Simulation summary

hexagonal tungsten monocarbide in P6̄m2, #187, +2.4% uniaxial strain along [0001]; SevenNet-0 (machine-learned potential); average volume per atom: 10.7 Å³/atom; vs experiment: unstrained WC (P-6m2): volume = 10.32 Å³/atom (diffraction)
CaO3 in Aea2; DFT-LDA; electron band mass: 1.35 m0
In₂SSe₂ in Cm, #8; r2SCAN meta-GGA (remark: without LO-TO splitting); maximum zone-center phonon frequency (no LO-TO splitting): 294 cm⁻¹
NbW2Mo in F-43m; PET-OMAD-S (machine-learned potential); lowest Γ-point phonon frequency excluding acoustic modes (imaginary reported as negative): 172.1 cm⁻¹
AgBaSn in P6̄m2, #187; HSE06 hybrid DFT; average volume per atom: 31.1 Å³/atom
CoNb₁₀Rh in C2/m, #12, -1.5% biaxial strain in the (100) plane; DFT (PBEsol) (remark: without LO-TO splitting); maximum zone-center phonon frequency (no LO-TO splitting): 258 cm⁻¹
HgTe₂Zn in I4̄2d, #122; r2SCAN meta-GGA; average volume per atom: 31.8 Å³/atom
CsSScTe in R3m, #160; DFT (PBEsol); calculated bandgap: 0.51 eV
Ba₂RuS₆Sr in R3̄, #148; PBEsol+SOC (remark: not the ground state); density of states within about 0.2 eV of the Fermi energy: 0.971 states/eV per atom; highest spin magnetic moment among all atomic sites: 1.180 Bohr magnetons; largest orbital moment magnitude on any atom: 0.009 Bohr magnetons
MgZn2SeTe2 in P3m1, +2.4% uniaxial strain along [0001]; HSE06 hybrid DFT; calculated direct gap E_g,dir: 1.442 eV
W5TiN6 in P3m1; HSE06 hybrid DFT; density of states within about 0.4 eV of the Fermi energy: 0.434 states/eV per atom
MoTi₂Zr in P4/mmm, #123; HSE06 hybrid DFT; E_form: 0.03 eV atom⁻¹